formula & symmetry & system & theory & remark & result & lab value \\
\hline
h-magnesium oxide & No. 194 & - & HSE06@PBE & - & theoretical band-gap energy 4.87 eV & MgO (magnesia, Fm-3m): band gap 7.8 eV \\
WMo$_5$ & No. 12 & - & SevenNet-0 (machine-learned potential) & - & mean atomic volume 16.0 Å³ per atom & - \\
HfSeTe & No. 156 & - & PBE+D3(BJ) & - & E$_f$ -1.07 eV per atom & - \\
columbite-type tin dioxide & - & - & r²SCAN & - & unit cell dimension a 4.732 Å; unit-cell parameter b 5.744 Å; c-axis lattice parameter 5.238 Å; calculated density 7.031 g/cm3; avg. NN distance r$_{NN}$ 2.035 Å; shortest interatomic contact 2.035 Å & a = 4.714, b = 5.727, c = 5.214 Å (powder, X-ray diffraction, on the paper's own axes); SnO2 (tetragonal, P42/mnm): density 6.9 g/cm³ \\
chi-WCo$_3$(0001) slab & - & slab thickness = 4.1 Å & GGA-PBE & - & DOS within ~0.2 eV of E$_F$ 1.143 states/eV per atom; spin polarization around the Fermi energy -68.71 %; maximum local spin moment 0.811 μ_B & - \\
alpha-cristobalite SiO2 & P41212 & (001) surface, 7.1 Å film & PBE0@PBE & - & theoretical smallest valence-to-conduction band gap at the same k-point 6.367 eV & bulk SiO2 (P42/mnm): optical gap 8.75 eV (single crystal, 290 K, optical absorption threshold) \\
Ga$_2$AlAs$_3$(010) slab & No. 36 & slab thickness = 10.4 Å & GGA-PBEsol & - & surface energy per unit area 0.59 J/m² & - \\
Sn$_2$Si$_4$C$_5$Ge & No. 156 & neutral vacancy on the Sn sublattice (V$_\text{Sn}$) (site 2 of 2), supercell size: 36 atoms, reference: pure elements & r²SCAN & - & formation enthalpy 3.60 eV & - \\
Co2ZrSi2 & I4/mmm & (100) surface, 3.7 Å film & GGA-PBEsol & - & DOS within ~0.2 eV of E$_F$ 0.922 states/eV per atom & - \\
wurtzite cadmium selenide(11$\bar{2}$0) slab & No. 186 & slab thickness = 8.6 Å & PBE0@PBE & - & electron affinity 3.72 eV & CdSe (hexagonal, P63mc): electron affinity 4.95 eV \\
AuSn$_2$In$_2$ & No. 21 & - & r²SCAN & - & unit cell dimension a 6.583 Å; unit-cell parameter b 11.84 Å; c-axis lattice parameter 6.428 Å & - \\
Al2SeS & R3m & sheet, 1 layer & GGA-PBEsol & - & ionization energy 6.03 eV & - \\
cubic BaPbO3 & Pm-3m & - & GGA-PBEsol & doubtful & DOS within ~0.4 eV of E$_F$ 0.111 states/eV per atom & - \\
CoNiGeSi(010) slab & No. 31 & slab thickness = 5.3 Å & GGA-PBEsol & - & surface energy per unit area 2.33 J/m² & - \\
2H-MoSSe & - & substitutional Sb on the S site (Sb$_\text{S}$), on 1 of 8 sublattice sites & r²SCAN+D3(BJ) & - & unit cell dimension a 3.260 Å; c-axis lattice parameter 12.65 Å; average distance from the dopant site to its 3 nearest neighbors 2.714 Å; change in average atomic volume 1.640 % & - \\
PdTa$_2$S$_4$Se$_2$ & No. 8 & - & r²SCAN+rVV10 & - & DOS within ~0.2 eV of E$_F$ 0.143 states/eV per atom & - \\